Calculated properties

crystal & symmetry & system & method & atomic volume [Å3/atom] & observed \\
\hline
ordered Hg$_{0.5}$Zn$_{0.5}$Se & Cm, #8 & pressurized to 4 GPa & r2SCAN+SOC & 24 & - \\
CuGaTe$_2$ & R$\bar{3}$m, #166 & - & LDA & 21 & - \\
CoRu$_3$ & P4/mmm, #123 & - & SevenNet-0 (machine-learned potential) & 14 & - \\
hexagonal PtSn & - & -0.75% equibiaxial strain in (0001) & HSE06 & 20 & unstrained PtSn (P63/mmc): volume = 19.91 Å³/atom (diffraction) \\
In$_2$GaAs$_2$Sb & P3m1, #156 & - & r2SCAN+SOC & 29 & - \\
TiMo$_4$Al$_3$ & I4/mmm, #139 & - & HSE06 & 15 & - \\
Ga6AlAsSb6 & Imm2 & - & PET-OMAD-S (machine-learned potential) & 28 & - \\
NbFeCoSi & F-43m & - & PBEsol & 12 & - \\
Al3InSe4 & Pm-3m & - & PBEsol & 21 & - \\
Mo$_2$Si$_3$C$_5$ & R3m, #160 & -1% equibiaxial strain in (0001) & PET-OMat-S (machine-learned potential) & 11 & - \\
ordered Mg$_{0.25}$Zn$_{0.75}$S & P$\bar{4}$3m, #215 & -3% equibiaxial strain in (001) & SCAN & 20 & - \\
Al$_3$NP$_2$ & P3m1, #156 & pressurized to 5 GPa & optB88-vdW & 17 & - \\
MgLaScPt$_2$ & F222, #22 & - & PBEsol & 21 & - \\
CuAu-ordered CuAlS$_2$ & - & - & r2SCAN & 18 & CuAlS2 (I-42d): volume = 18.57 Å³/atom (diffraction) \\
MgZnSn$_2$As$_4$ & I$\bar{4}$, #82 & - & r2SCAN & 26 & - \\
Mn$_2$GaBi$_3$ & P$\bar{4}$m2, #115 & - & HSE06 & 24 & - \\